Within Stillinger-Weber (force field), Cd6ZnSe7 (R3m, rhombohedral) is found to have a lowest optical phonon at the zone centre (negative if imaginary) of 27.95 cm⁻¹.

Within PET-OMAD-S (machine-learned potential), Hf2B3C (Imm2, orthorhombic) (on the lattice of Y2B3C) (remark: without LO-TO splitting) is found to have a highest zone-center phonon frequency of 717 cm⁻¹.

Cs2AuAs (Cmcm) (-0.75% biaxial strain in the (001) plane) was studied in AM05, where its theoretical band gap equals 0.85 eV.

Within PBEsol, ordered VGe0.5Sn0.5 (Pmm2, orthorhombic) is found to have a formation energy of 0.14 eV per atom.

Within DSH, MgTe (F-43m, cubic) is found to have a theoretical band gap of 3.73 eV. Experimentally, MgTe (F-43m) has a band gap of 3.67 eV (2 K).

Within r²SCAN, InAl2NAs2 (Cm, monoclinic) (at 4 GPa) is found to have a density of states within about 0.2 eV of the Fermi level of 0.042 states/eV per atom.

BeCu2SiTe4 (I-42m) was studied in HSE06, where its lowest optical phonon at the zone centre (negative if imaginary) equals 68.99 cm⁻¹.

Within PBEsol, TiNbC (I41md, tetragonal) is found to have a formation energy of -0.60 eV per atom.

SrPb2Bi (P4/mmm) was studied in PET-OMat-S (machine-learned potential) (remark: without LO-TO splitting), where its highest zone-center phonon frequency equals 112 cm⁻¹.

Cd4ZnS3Se2 (Imm2, orthorhombic) was studied in PBEsol, where its formation energy equals -0.63 eV per atom.

Within r²SCAN, ordered InP0.5As0.5 (P3m1, trigonal) (+2.4% biaxial strain in the (0001) plane, other dimensions held) is found to have an energy relative to the unstrained cell of 14.04 meV/atom and a mean in-plane stress, positive in tension of 3.274 GPa.

WAlO4 (Cmmm, orthorhombic) (+1% biaxial strain in the (001) plane) was studied in HSE06 (remark: without LO-TO splitting), where its highest zone-center phonon frequency equals 880 cm⁻¹.

Within PBEsol, ZnHg3Se4 (I-42m) (remark: without LO-TO splitting) is found to have a highest zone-center phonon frequency of 204 cm⁻¹.

Within HSE06+BSE, ordered Sn0.5Ge1.5O3 (R3, rhombohedral) (at 0.5 GPa) is found to have an energy of the lowest bright exciton of 3.835 eV and a refractive index at 589 nm with excitons of 2.280.

Sc3CuGa5 (P-62m) was studied in HISS+SOC, where its volume equals 17.0 Å³ per atom.

Within PET-OMat-S (machine-learned potential), Al6PAs4Sb (P3m1, trigonal) is found to have a bulk modulus of 65 GPa.

TiIr2Ga (Fm-3m, cubic) was studied in PBEsol (remark: without LO-TO splitting), where its highest zone-center phonon frequency equals 232 cm⁻¹.

Within rSCAN, Pb3Ge5 (R3m, rhombohedral) is found to have a density of states within about 0.2 eV of the Fermi level of 0.334 states/eV per atom.

BaNiSO (Cmcm, orthorhombic) was studied in CHGNet 0.3.0 (machine-learned potential), where its shear modulus (Hill average) equals 13.36 GPa, its Young's modulus (Hill average) equals 36.14 GPa, its highest zone-centre vibration of the computed cell equals 438.8 cm⁻¹, its Poisson's ratio (Hill average) equals 0.353, its longitudinal speed of sound in a polycrystal equals 3.351 km/s and its transverse speed of sound in a polycrystal equals 1.598 km/s.

Within HISS, Mg2Sc2Pd (I4/mmm, tetragonal) is found to have a lowest optical phonon at the zone centre (negative if imaginary) of 85.42 cm⁻¹.

ZrHf2S3Se3 (P3m1) was studied in r²SCAN+D3(BJ), where its lowest optical phonon at the zone centre (negative if imaginary) equals 18.82 cm⁻¹.

Within SCAN, ordered Sn0.5Ge0.25Si0.25 (Pmm2, orthorhombic) (-2.25% uniaxial strain along [010], other dimensions held) is found to have a density of states within about 0.2 eV of the Fermi level of 0.046 states/eV per atom.

Within PET-OMAD-S (machine-learned potential), YPtAu2 (P4/mmm, tetragonal) is found to have a volume of 18.2 Å³ per atom.

Within PBEsol, Cs2As2TeSSe4 (P1, triclinic) (remark: without LO-TO splitting) is found to have a highest zone-center phonon frequency of 289 cm⁻¹.